DFT results

crystal & symmetry & case & method & remark & result & lab value \\
\hline
GeGa2Te4 & I-4m2, tetragonal & - & PBEsol & - & enthalpy of formation -0.08 eV per atom & - \\
InGaPAs & Pmm2 & -1% biaxial strain in the (100) plane & PBE & - & lowest zone-centre optic mode frequency (negative when imaginary) 66.57 cm^-1 & - \\
2H-CuInO2 & - & - & r²SCAN+rVV10 & without LO-TO splitting & highest optical phonon frequency at Γ 734 cm^-1 & CuInO2 (3-layer polytype, R-3m): highest zone-centre phonon = 678 cm⁻¹ (powder, Raman) \\
InCl & - & nanosheet & r2SCAN & - & enthalpy of formation -0.92 eV per atom & - \\